Formula; Space group; Case; Functional; Remark; ω_max(Γ) [cm-1]; experimental value
Pb2Sn2Se2TeS; Cm; +0.8% uniaxial strain along [010]; DFT (r2SCAN); without LO-TO splitting; 179; -
cubic MgNbIrZn; F-43m; -; optPBE-vdW; without LO-TO splitting; 292; -
monoclinic Pd₅Ge; C2/m; -; DFT (r2SCAN); without LO-TO splitting; 239; -
tetragonal Ru₃Zn; I4/mmm; -; hybrid DFT (HSE06); without LO-TO splitting; 245; -
NaRhSe2; R-3m; -; PET-MAD-S 1.6 (machine-learned potential); without LO-TO splitting; 221; -
tetragonal HfTiO₄; I4₁/amd; -; PET-OMAD-S (machine-learned potential); without LO-TO splitting; 907; -
wurtzite GaAs; -; +3% equibiaxial strain in (11-20); DFT (r2SCAN); without LO-TO splitting; 257; GaAs (P63mc): highest zone-centre phonon = 267 cm⁻¹ (nanostructure, Raman scattering at room temperature)
trigonal In₂GaAlP₄; P3m1; -; hybrid DFT (HSE06); without LO-TO splitting; 443; -
cubic NaMoTl₂F₆; Fm-3m; +1% equibiaxial strain in (111); DFT-PBEsol; without LO-TO splitting; 522; -
rhombohedral AgBr₃; R-3m; -; GFN1-xTB (tight binding); without LO-TO splitting; 201; -
orthorhombic Pt₃CdO₆; Cmmm; -; DFT-PBEsol; without LO-TO splitting; 687; -
monoclinic NiBi₂; C2/m; at 1.5 GPa; PET-OMAD-S (machine-learned potential); without LO-TO splitting; 211; -
Si4Ge3Sn; Cm; -; GFN1-xTB (tight binding); without LO-TO splitting; 484; -
tetragonal AgCuZnSiSe₄; I-4; -1% equibiaxial strain in (100); HSE12; without LO-TO splitting; 424; -
NbRu3B; Pm-3m; -; DFT (r2SCAN); without LO-TO splitting; 681; -
orthorhombic Hf₄NiZn; Cmmm; -; DFT-PBEsol; without LO-TO splitting; 185; -